Simulation summary

When Hf_Zr (site 2 of 2) in Y4Zr3O12 (P-1, No. 2) (substituted fraction x = 1/6) is calculated with BEEF-vdW (remark: doubtful: it includes the strain energy of another functional's geometry), the substitution energy is -0.3 eV.
When a neutral S vacancy (next to 1 Mo and 2 Nb) in a sheet of VMoNbS6 (27-atom cell) is calculated with LDA (remark: doubtful), the E_vac − E_VBM is 6.2 eV.
When MgYCo2Cu2 (Imm2, No. 44) is calculated with PBEsol, the DOS near EF (about ±0.4 eV) is 0.725 states/eV per atom, the degree of spin polarisation around EF is -30.08 % and the maximum atom-resolved spin moment is 0.939 μ_B.
We ran r2SCAN+D3(BJ) on neutral Vac_Hf (site 1 of 4) in ordered HfS0.75Se0.75Te0.5 (P3m1, No. 156) (36-atom simulation cell) and found that its DOS near EF (about ±0.4 eV) is 0.312 states/eV per atom.
We ran SevenNet-l3i5 (machine-learned potential) on BaLa3Sr4Zn2 (Amm2) and found that its arithmetic mean of the Voigt and Reuss shear moduli is 10.46 GPa, its Hill Young's modulus EH is 26.44 GPa, its frequency of the highest optical mode at Γ in the computed cell is 119.7 cm^-1, its ΔH_mix relative to Ba2Sr2Zn (I4/mmm) and La2Sr2Zn (I4/mmm) is 12.78 meV/atom, its Hill-averaged Poisson ratio is 0.263 and its polycrystalline longitudinal sound velocity is 2.793 km s⁻¹.
When LaRhSn2 (001) (Cmcm, No. 63) (film 6.9 angstroms in thickness) is calculated with PET-OMat-S (machine-learned potential), the specific surface energy is 0.8 J m-2.
When Sr3ZnPtO6 (R-3c) is calculated with r2SCAN, the theoretical widest DOS gap near the Fermi level EF is 3.093 eV and the theoretical HOMO-LUMO energy gap ΔEHL is 3.093 eV.
When EuBi2O4Cl (P4/mmm, No. 123) is calculated with PBEsol, the cell length a is 3.872 angstrom and the lattice parameter c is 8.900 angstrom. As measured, it has a = 3.881, c = 8.933 Å (diffraction).
When Si substituting for O in NiAl2O4 (I41/amd) (1 in 16) is calculated with PBEsol, the DOS near EF (about ±0.4 eV) is 0.260 states/eV per atom, the degree of spin polarisation around EF is -97.86 %, the total spin moment ms of the cell is 4 μ_B and the maximum atom-resolved spin moment is 1.326 μ_B.
When Sn_Ta (11-fold site) in α-Ta5Si3 (10% Sn-doped) is calculated with r2SCAN, the DOS near EF (about ±0.4 eV) is 0.365 states/eV per atom.
We ran r2SCAN+rVV10 on Pt6Ni5P (001) (Immm, No. 71) (film 11.5 angstroms in thickness) and found that its work function is 5.3 eV.
When LaHfP2 (R-3m, No. 166) is calculated with PBEsol, the DOS near EF (about ±0.4 eV) is 0.353 states/eV per atom.